Computed values

[rigid-ion Morse (force field)] Sr2ZrSnO6 in Pmm2 (remark: doubtful): lowest optical phonon at the zone centre (negative if imaginary) = 81.05 cm⁻¹
[DFT-PBE] trigonal ordered Ga0.5Al0.5N in P3m1: density = 4.623 g/cm³, mean distance to the nearest neighbour = 1.922 Å
[SevenNet-l3i5 (machine-learned potential)] orthorhombic Cl4 Mn1 Na2 in Pbam, uniaxial [001] strain of +3%: energy relative to the unstrained cell = 2.125 meV/atom, uniaxial stress, positive in tension = 0.955 GPa
[DFT (LDA)] rhombohedral C1 Hf1 Si1 Ti1 in R3m: density of states within about 0.2 eV of the Fermi level = 0.393 states/eV per atom, mean Fermi velocity = 4.785 10⁵ m/s
[B3LYP] Cs2Rb2Cl3Br in P4mm, -0.8% biaxial strain in the (100) plane: calculated band gap = 6.2 eV
[MACE-MPA-0 (machine-learned potential)] monoclinic Ge1 O6 Si2 in C2: formation energy = -2.6 eV/atom
[DFT-r2SCAN] tetragonal Mn2 Sb3 Sr2 Zn1 in I4mm: magnetic moment = 0.9 μB/atom
[DFT-r2SCAN] monoclinic As1 Ga2 N1 in Cm: lattice constant a = 13.39 Å, lattice constant b = 3.590 Å, lattice constant c = 8.580 Å, density = 5.730 g/cm³, mean distance to the nearest neighbour = 2.121 Å, β of the conventional cell = 105.7 °
[DFT-r2SCAN] orthorhombic ordered Sn0.5Ge0.5N in Ima2: hole mass (harmonic mean over directions) = 0.521 m_e
[PET-OMAD-S (machine-learned potential)] Cs2AgInCl6 double perovskite in Fm-3m: volume = 28 Å³/atom [measured: volume = 28.68 Å³/atom (213 K, diffraction)]
[PET-OMat-S (machine-learned potential)] PtCu3 in Pm-3m: lowest optical phonon at the zone centre (negative if imaginary) = 139.2 cm⁻¹
[LAK] Cu, under 12 GPa pressure: volume = 11 Å³/atom [measured: Cu (Fm-3m) at ambient pressure: volume = 11.81 Å³/atom (diffraction)]
[DFT-PBE] trigonal Cu1 Pd1 Sn2 in P-3m1: density of states within about 0.4 eV of the Fermi level = 0.371 states/eV per atom
[optB86b-vdW] monoclinic ordered Sn0.5Ge0.5 in C2/m, ε_biax = +1.5% in the (001) plane: volume = 24 Å³/atom
[PET-OMat-S+D3(BJ) (machine-learned potential)] monoclinic ordered Sn0.5Ge0.5S2 in P2/m, under +2.25% shear between [010] and [001]: energy relative to the unstrained cell = 1.581 meV/atom, shear stress = 1.040 GPa
[DFT-PBE] cubic Cl6 Cs1 K1 Te1 in F-43m, uniaxial [110] strain of +2%: density = 2.861 g/cm³, shortest distance from Cl to its first shell of neighbours = 2.559 Å, longest distance from Cl to its first shell of neighbours = 2.564 Å
[AM05] Li2SbBiO6 in R3: hole mass (harmonic mean over directions) = 3.490 m_e
[PET-OMat-S (machine-learned potential)] tetragonal Co2 Fe3 Ni1 in P4/mmm: bulk modulus = 164 GPa
[DFT-PBE] TiZr2Al in R-3m, -1.6% uniaxial strain along [11-20]: density of states within about 0.4 eV of the Fermi level = 1.013 states/eV per atom, largest spin moment on one atom = 1.212 μB, energy relative to the unstrained cell = 0.708 meV/atom, uniaxial stress, positive in tension = -0.633 GPa
[PBEsol+D3(BJ)] orthorhombic La1 O1 S1 in Cmce, uniaxial [100] strain of +1.5%: calculated band gap = 1.3 eV [measured: La1 O1 S1 (Cmce): optical gap = 2.56 eV (the onset of absorption within the sulphur pairs, at an unstated temperature, by diffuse reflectance, on a powder)]
[PBE+D3(BJ)] SnZnO2 in P4mm: hole mass (harmonic mean over directions) = 1.166 m_e, elastic constant C11 = 90.41 GPa, elastic constant C12 = 90.67 GPa, elastic constant C13 = 14.89 GPa, elastic constant C33 = 21.27 GPa
[SevenNet-l3i5 (machine-learned potential)] tetragonal Cr1 Mn1 S2 in P4/mmm: volume = 16 Å³/atom
[SevenNet-0 (machine-learned potential)] PbSrHfZrO6 in F-43m: formation energy = -2.9 eV/atom
[DFT-PBE] Zn5SSe2Te2 in R3m, +2.4% uniaxial strain along [11-20]: lattice constant a = 4.147 Å, lattice constant c = 50.52 Å, density = 5.031 g/cm³, mean distance to the nearest neighbour = 2.482 Å, shortest distance from Te to its first shell of neighbours = 2.608 Å, longest distance from Te to its first shell of neighbours = 2.666 Å